Calculated properties

triclinic CoNiAl12 [P-1] | LAK | density of states within about 0.4 eV of the Fermi level: 0.380 states/eV per atom
trigonal Nb5WC3N3 [P3m1], -2.25% (10-10) biaxial strain, out-of-plane dimension fixed | r2SCAN | density of states within about 0.4 eV of the Fermi level: 0.342 states/eV per atom | energy relative to the unstrained cell: 30.18 meV/atom | mean in-plane stress, positive in tension: -20.29 GPa
FeCo9Ni2 [P3m1] | PBEsol | density of states within about 0.4 eV of the Fermi level: 1.022 states/eV per atom | spin polarisation near the Fermi level: -46.20 % | shear modulus (Hill average): 107.4 GPa | Young's modulus (Hill average): 279.4 GPa | elastic constant C11: 394.1 GPa | elastic constant C12: 189.6 GPa
orthorhombic Sc2CoNiZn2 [Pmna] | vdW-DF3-opt2 | density of states within about 0.4 eV of the Fermi level: 0.808 states/eV per atom
triclinic AgSb2F12 [P-1] | LDA (remark: doubtful: the average over energy may be far from the value at the Fermi level itself, and can even change the other way) | density of states within about 0.4 eV of the Fermi level: 0.257 states/eV per atom
BaHg2 [C2/c], on the lattice of BaZn2 | HSE06 | density of states within about 0.4 eV of the Fermi level: 0.462 states/eV per atom
Mo4MnGaSe8 [F-43m], -2% biaxial strain in the (111) plane | BEEF-vdW | density of states within about 0.4 eV of the Fermi level: 0.406 states/eV per atom | spin polarisation near the Fermi level: -75.74 % | largest spin moment on one atom: 2.722 μB
Ni4AgPdSn8 [C2/m], -3% biaxial strain in the (001) plane | vdW-DF-cx | density of states within about 0.4 eV of the Fermi level: 0.355 states/eV per atom
monoclinic Nb2Pt2Se5Te3 [Pm] | rev-vdW-DF2 | density of states within about 0.4 eV of the Fermi level: 0.451 states/eV per atom
trigonal Ba3Ta2CrO9 [P-3m1], uniaxial strain ∥ [0001]: -2% | PBEsol | density of states within about 0.4 eV of the Fermi level: 0.131 states/eV per atom | spin polarisation near the Fermi level: -78.69 % | largest spin moment on one atom: 2.039 μB | energy relative to the unstrained cell: 4.195 meV/atom | uniaxial stress, positive in tension: -5.242 GPa
CrBiO3 [Pm-3m] | LDA | density of states within about 0.4 eV of the Fermi level: 0.350 states/eV per atom | largest spin moment on one atom: 2.436 μB [measured: CrBiO3 (monoclinic distorted perovskite, C2/c): ordered moment 2.55 μB (powder, for Cr, neutron diffraction)]
cubic AuSbAs [P213], P = 1 GPa | MS1 | density of states within about 0.4 eV of the Fermi level: 0.375 states/eV per atom
tetragonal CaAgF4 [I4/mcm] | optB88-vdW | density of states within about 0.4 eV of the Fermi level: 0.446 states/eV per atom
orthorhombic Mn4FeCoAl6 [Amm2] | HSE06 | density of states within about 0.4 eV of the Fermi level: 0.278 states/eV per atom | spin polarisation near the Fermi level: -36.62 % | largest spin moment on one atom: 3.918 μB
hexagonal Mn2Ge [P63/mmc], ferromagnetic | PBEsol | density of states within about 0.4 eV of the Fermi level: 0.958 states/eV per atom | spin polarisation near the Fermi level: -11.92 % | largest spin moment on one atom: 2.158 μB
tetragonal CrPdNi6 [P4/mmm] | r2SCAN | density of states within about 0.4 eV of the Fermi level: 1.164 states/eV per atom | spin polarisation near the Fermi level: -41.90 % | largest spin moment on one atom: 2.669 μB
MoFeGa [Imm2], spins 120° spiral | r2SCAN (remark: doubtful: it relaxed to a cell whose proportions differ from the given one's by over 8%) | density of states within about 0.4 eV of the Fermi level: 0.605 states/eV per atom | largest spin moment on one atom: 2.176 μB | energy relative to the parallel start: -73.66 meV per Fe atom
monoclinic WTiSn2Se8 [C2/m], (001) biaxial strain, ε = +0.5% | r2SCAN (remark: doubtful: the average over energy may be far from the value at the Fermi level itself, and can even change the other way) | density of states within about 0.4 eV of the Fermi level: 0.457 states/eV per atom
triclinic SnAu2H8 [P-1] | LDA (remark: doubtful: the average over energy may be far from the value at the Fermi level itself, and can even change the other way) | density of states within about 0.4 eV of the Fermi level: 0.052 states/eV per atom
triclinic Ag2CdCu3Ga2S8 [P1], P = 8 GPa | PBEsol | density of states within about 0.4 eV of the Fermi level: 0.493 states/eV per atom
cubic Mo12IrRh3 [Fm-3] | rMS-RPBEl | density of states within about 0.4 eV of the Fermi level: 1.129 states/eV per atom
orthorhombic La4Bi3Te [Fmmm] | PBEsol | density of states within about 0.4 eV of the Fermi level: 0.360 states/eV per atom
monoclinic NbTa3C2 [C2/m] | PBEsol | density of states within about 0.4 eV of the Fermi level: 0.326 states/eV per atom
tetragonal Pd12In2AlGa [I4/mmm] | PBEsol | density of states within about 0.4 eV of the Fermi level: 0.761 states/eV per atom
Pd2CuSn [Pmmm] | MS0 | density of states within about 0.4 eV of the Fermi level: 0.455 states/eV per atom
orthorhombic MnNi5Ga6 [Immm], (001) biaxial strain, ε = -2% | PBEsol (remark: not the ground state) | density of states within about 0.4 eV of the Fermi level: 0.525 states/eV per atom | spin polarisation near the Fermi level: 0.35 % | largest spin moment on one atom: 1.370 μB | energy relative to the unstrained cell: 8.388 meV/atom | mean in-plane stress, positive in tension: -5.894 GPa
YFeZn5 [P4/mmm] | r2SCAN (remark: not the ground state) | density of states within about 0.4 eV of the Fermi level: 0.612 states/eV per atom | largest spin moment on one atom: 2.725 μB
triclinic V2MoSe6 [P1], ordered, space group Cm | HSE06+D3(BJ) | density of states within about 0.4 eV of the Fermi level: 0.216 states/eV per atom
monoclinic Nb4Mo8IrRh3 [Cm] | HSE06 | density of states within about 0.4 eV of the Fermi level: 0.749 states/eV per atom
tetragonal GaFe [P4/mmm], lattice parameters set to PtFe values | r2SCAN | density of states within about 0.4 eV of the Fermi level: 0.771 states/eV per atom | largest spin moment on one atom: 2.397 μB
tetragonal Zr2Fe2GeSb [I-42d], alternating spin-up and spin-down (001) planes | PBEsol | density of states within about 0.4 eV of the Fermi level: 1.435 states/eV per atom | largest spin moment on one atom: 1.044 μB | energy relative to the ferromagnetic start: 42.69 meV per Fe atom
triclinic C4N5S3 [P-1], P = 1 GPa | LDA | density of states within about 0.4 eV of the Fermi level: 0.172 states/eV per atom